{"formula": "Pb4C3Ge", "sg": "P-43m", "xc": "PBE+D3(BJ)", "remark": "without LO-TO splitting", "maximum zone-center phonon frequency (no LO-TO splitting) [cm-1]": 446}
{"formula": "HfTiN2", "sg": "No. 123", "case": "-0.5% isotropic strain within the (100) plane", "xc": "PBE", "DOS near EF (about ±0.2 eV) [states/eV per atom]": 0.395, "mean Fermi velocity ⟨vF⟩ [10⁵ m/s]": 7.612}
{"formula": "GeSnN2", "sg": "R-3m", "case": "at 7.5 GPa", "xc": "r2SCAN", "mean atomic volume [Å^3/atom]": 12.4}
{"formula": "half-Heusler ScAuSn", "sg": "No. 216", "xc": "PBEsol", "frequency of the lowest Γ-point optical mode (negative values denote imaginary frequencies) [cm-1]": 161.2}
{"formula": "PdCo2Ni", "sg": "No. 25", "xc": "PET-OMat-S (machine-learned potential)", "arithmetic mean of the Voigt and Reuss shear moduli [GPa]": 75.82, "E_Hill [GPa]": 198.8, "Hill-averaged Poisson ratio": 0.311, "polycrystalline P-wave velocity [km/s]": 5.333, "polycrystalline transverse sound velocity [km/s]": 2.794, "elastic Debye temperature θD [K]": 405.3}
{"formula": "Ge7Si3", "sg": "No. 160", "xc": "GFN1-xTB (tight binding)", "mean atomic volume [Å^3/atom]": 23.6}
{"formula": "Zn4S3Se", "sg": "P3m1", "case": "+2% uniaxial strain along [0001]", "xc": "Stillinger-Weber (force field)", "energy relative to the unstrained structure [meV/atom]": 2.127, "uniaxial stress σ (positive in tension) [GPa]": 1.636}
{"formula": "Mg2YPO6", "sg": "Cc", "xc": "PBE0", "calculated VBM–CBM gap [eV]": 6.05}
{"formula": "Mg2SnSiO6", "sg": "No. 146", "xc": "r2SCAN", "formation energy from the elements [eV per atom]": -2.60}
{"formula": "Y3Ni7B2", "sg": "No. 194", "xc": "PBE", "maximum spin magnetic moment on a single atom [μB]": 0.000}
{"formula": "Fe2PtNi5", "sg": "No. 123", "case": "[001] axis strained uniaxially by +1%", "xc": "PBEsol", "mean atomic volume [Å^3/atom]": 11.3}
{"formula": "SiSn", "sg": "F-43m", "xc": "PBEsol", "calculated VBM–CBM gap [eV]": 0.46}
{"formula": "FeCoPdNi", "sg": "No. 47", "xc": "PBEsol", "first-shell Ni bond distance (max.) [Å]": 2.571}
{"formula": "CuBiBr2I2", "sg": "No. 10", "xc": "r2SCAN+rVV10", "remark": "doubtful", "harmonic mean of the directional hole effective masses [m_0]": 1.133}
{"formula": "Zr4GeSb7", "sg": "Pm", "case": "-1.6% biaxial strain in the (001) plane", "xc": "r2SCAN", "first-shell Ge bond distance (max.) [Å]": 3.043, "εzz (z normal to the (001) plane) [%]": 0.993}
{"formula": "Zn4SSeTe2", "sg": "No. 156", "xc": "r2SCAN", "mean atomic volume [Å^3/atom]": 24.8}
{"formula": "Ga3AlAs4", "sg": "Pmm2", "case": "-1% biaxial strain in the (100) plane", "xc": "PBEsol", "frequency of the lowest Γ-point optical mode (negative values denote imaginary frequencies) [cm-1]": 70.59}
{"formula": "SrRu2SnO6", "sg": "Fm-3m", "xc": "PBEsol", "DOS near EF (about ±0.2 eV) [states/eV per atom]": 0.551, "spin polarization P close to the Fermi level [%]": 10.22, "maximum spin magnetic moment on a single atom [μB]": 1.029}
{"formula": "MgGe2SnTe5", "sg": "No. 156", "xc": "PET-OMat-S (machine-learned potential)", "remark": "doubtful: it includes the strain energy of another functional's geometry", "formation energy from the elements [eV per atom]": -0.23}
{"formula": "CdAg", "sg": "Pm-3m", "case": "on the lattice of MgAg", "xc": "PBE", "DOS near EF (about ±0.2 eV) [states/eV per atom]": 0.253, "mean Fermi velocity ⟨vF⟩ [10⁵ m/s]": 14.66, "arithmetic mean of the Voigt and Reuss shear moduli [GPa]": 21.55, "E_Hill [GPa]": 60.05, "elastic stiffness c11 [GPa]": 98.63, "elastic stiffness c12 [GPa]": 91.54}
{"formula": "SnTe2", "sg": "Fd-3m", "xc": "HSE06", "calculated VBM–CBM gap [eV]": 0.00}
{"formula": "weberite-type Y3TaO7", "sg": "No. 20", "case": "[010] axis strained uniaxially by -2%", "xc": "optB88-vdW", "effective mass of electrons [m_0]": 1.20}
{"formula": "cubic Cs3Sb", "sg": "Fm-3m", "case": "+2.4% biaxial strain in the (110) plane", "xc": "PBE", "calculated direct band gap [eV]": 0.799, "experiment": "unstrained Cs3Sb (alloy, Fd-3m): band gap = 1.6 eV (300 K)"}
{"formula": "Hf2CoCuSn2", "sg": "P3m1", "xc": "PBEsol", "lattice parameter a [Å]": 4.296, "c-axis length [Å]": 6.676, "ρ [g cm⁻³]": 11.15, "avg. NN distance rNN [Å]": 2.612}